Simulation summary

- Ca6N3IBr2 [P-3m1]: r2SCAN formation enthalpy -1.6 eV per atom
- Ni<sub>13</sub>Co<sub>3</sub> [Amm2, no. 38]: r2SCAN+rVV10 formation enthalpy 0.0 eV per atom
- AgGa3As2Se2 [P-4m2]: r2SCAN formation enthalpy -0.5 eV per atom
- CaGeO3 wollastonite [P-1]: r2SCANh formation enthalpy -2.5 eV per atom [experiment: formation enthalpy -1280 kJ/mol (298 K, thermochemical tables)]
- CsCu5Se3 [Pmma]: r2SCAN formation enthalpy -0.4 eV per atom
- GaCu<sub>3</sub> [P6<sub>3</sub>/mmc, no. 194]: revTPSS formation enthalpy -0.1 eV per atom
- SnTe<sub>2</sub> (tin ditelluride) [R-3m, no. 166]: optB86b-vdW formation enthalpy -0.1 eV per atom
- Cu2AlBS4 [I-4]: r2SCAN formation enthalpy -0.7 eV per atom
- rock-salt HfC [Fm-3m]: PBEsol formation enthalpy -1.0 eV per atom [experiment: formation enthalpy -230.3 kJ/mol (B1, 298 K)]
- TaW7 [Im-3m]: r2SCAN formation enthalpy -0.1 eV per atom
- epsilon-iron monosilicide [P2<sub>1</sub>3, no. 198]: r2SCAN formation enthalpy -0.3 eV per atom [experiment: formation enthalpy -78.659 kJ/mol (298 K)]
- Zn2SiSe4 [I-42m]: r2SCAN+rVV10 formation enthalpy -0.7 eV per atom
- Th<sub>2</sub>SbN<sub>2</sub> [I4/mmm, no. 139]: r2SCAN formation enthalpy -1.7 eV per atom
- SiSe (silicon monoselenide) [Cmc2<sub>1</sub>, no. 36]: r2SCAN+rVV10 formation enthalpy -0.3 eV per atom
- Ga<sub>2</sub>SrSb<sub>2</sub>O<sub>7</sub> [R32, no. 155]: HSE06 formation enthalpy -1.9 eV per atom
- Zn<sub>3</sub>(AsO<sub>4</sub>)<sub>2</sub> (zinc arsenate) [P2<sub>1</sub>/c, no. 14]: r2SCAN+rVV10 formation enthalpy -1.6 eV per atom
- Hf<sub>4</sub>ScC<sub>5</sub> [R-3m, no. 166]: r2SCAN formation enthalpy -0.9 eV per atom
- FeCo2Ni8 [C2/m]: r2SCAN formation enthalpy 0.0 eV per atom
- Zn<sub>2</sub>SiO<sub>4</sub> (zinc silicate) [I-42d, no. 122]: r2SCAN+rVV10 formation enthalpy -2.3 eV per atom [experiment: Zn2SiO4 (R-3): formation enthalpy -1636.7 kJ/mol (298 K)]
- Mg<sub>2</sub>Y<sub>2</sub>La [I4/mmm, no. 139]: r2SCAN formation enthalpy -0.1 eV per atom
- TiS<sub>2</sub> (titanium disulfide) [R-3m, no. 166]: optB86b-vdW formation enthalpy -1.4 eV per atom [experiment: TiS2 (P-3m1): formation enthalpy -407 kJ/mol (powder, thermochemical tables of Kubaschewski et al.)]
- Ag<sub>2</sub>Ti [P4/nmm, no. 129]: r2SCAN formation enthalpy 0.0 eV per atom
- MgGa2O4 [P21/c]: r2SCANh formation enthalpy -2.3 eV per atom
- ZnRh<sub>4</sub>Sc<sub>3</sub> [R-3m, no. 166]: r2SCAN formation enthalpy -1.0 eV per atom